Computed values

## ordered Cd0.8Zn0.2S0.6Se0.4 in R3m
r2SCAN results
unit cell dimension a: 4.150 Å
c-axis length: 51.42 Å
mass density: 4.995 g/cm³
avg. NN distance rNN: 2.529 Å
minimum distance from Se to its nearest neighbors: 2.446 Å
longest Se bond length in the first coordination shell: 2.637 Å

## CoPd in P-6m2, in the CoCu lattice
PW91 results
net spin moment: 1.05 Bohr magnetons per atom
experiment: unstrained CoPd (alloy, Fm-3m): saturation moment per atom 1.165 μB (magnetic induction)

## ZnIn6SiN8 in Pm
MACE-MPA-0+D3(BJ) (machine-learned potential) results
atomic volume: 14.6 Å^3/atom

## TaWCo6 in P4/mmm
PBEsol results
mean density of states in a window of roughly ±0.2 eV centred on EF: 0.896 states/eV per atom